Calculated properties

1. τ-Co20Al3B6: r²SCAN largest local moment 1.51 μ_B, Js 0.96 T, absolute spin polarisation at the Fermi level 41 %, ferromagnetic stabilization energy relative to the lowest competing magnetic order 56 meV per magnetic atom [experiment: ordered moment = 0.6 μB (for Co, thermomagnetic measurement), saturation moment per atom = 0.41 μB (Cr23C6 type)]
2. GdB (Cmcm): r²SCAN largest local moment 7.17 μ_B, Js 0.00 T, absolute spin polarisation at the Fermi level 0.00 %, ferromagnetic stabilization energy relative to the lowest competing magnetic order -29 meV per magnetic atom
3. Ni2V4O9 (Cc): HSE06 largest local moment 1.67 μ_B, Js 0.16 T, ferromagnetic stabilization energy relative to the lowest competing magnetic order -20 meV per magnetic atom
4. ScVO3 (R-3): r2SCAN+U (remark: the magnetic order is undecided) largest local moment 1.55 μ_B, Js 0.43 T, ferromagnetic stabilization energy relative to the lowest competing magnetic order 0.0 meV per magnetic atom